Crystal; Space group; Case; measured; Theory; Remark; Result
HfZrSnSe6; P312, No. 149; -; -; DFT (LDA); -; calculated band gap 0.00 eV
In3Se2S2; C2/m, No. 12; -; -; vdW-DF; doubtful: it includes the strain energy of another functional's geometry; formation energy -0.53 eV per atom
SrSnHf2O6; R3, No. 146; -; -; MACE-MPA-0 (machine-learned potential); -; bulk modulus 54 GPa
ordered In4.5Ga0.5Pb; P4/mmm, No. 123; under biaxial strain of +1.5% in the (010) plane, other dimensions fixed; -; PET-OMat-S (machine-learned potential); -; "energy relative to the unstrained cell 2.428 meV/atom; mean in-plane stress, positive in tension 0.904 GPa"
Sb6MoO12; R-3, No. 148; -; -; DFT-HSE06; -; volume 17.2 Å³ per atom
Hf6MnAsP; P-6, No. 174; moments aligned ferromagnetically; -; DFT-PBEsol; doubtful; largest spin moment on one atom 0.767 μB
BeSe2; Pnnm; at 4 GPa; -; DFT-HSE06; -; "lattice constant a 4.803 Å; lattice constant b 5.800 Å; lattice constant c 3.591 Å; density 5.542 g/cm³; mean distance to the nearest neighbour 2.360 Å; shortest distance from Se to its first shell of neighbours 2.344 Å"
BaGeAs2O8; C2/m; -1.6% biaxial strain in the (001) plane; -; PET-OMAD-S+D3(BJ) (machine-learned potential); -; "energy relative to the unstrained cell 4.007 meV/atom; mean in-plane stress, positive in tension -3.013 GPa"
Cu2FeSiS4; Pmn21, No. 31; spin-parallel state; Cu2FeSiS4 (Pmn21): ordered moment = 2.9 μB (for Fe, give or take 0.1, at 2 K, by neutron diffraction, on a powder); TM; -; largest spin moment on one atom 3.135 μB
In7P6Sb; Cm, No. 8; -; -; DFT-HSE06; -; calculated band gap 0.82 eV
Hf3PtSe7Te; P3m1, No. 156; -; -; DFT (LDA); doubtful: it includes the strain energy of another functional's geometry; formation energy -1.06 eV per atom
Mg3S2Se; R3m, No. 160; -; -; DFT-r2SCAN; -; volume 23.8 Å³ per atom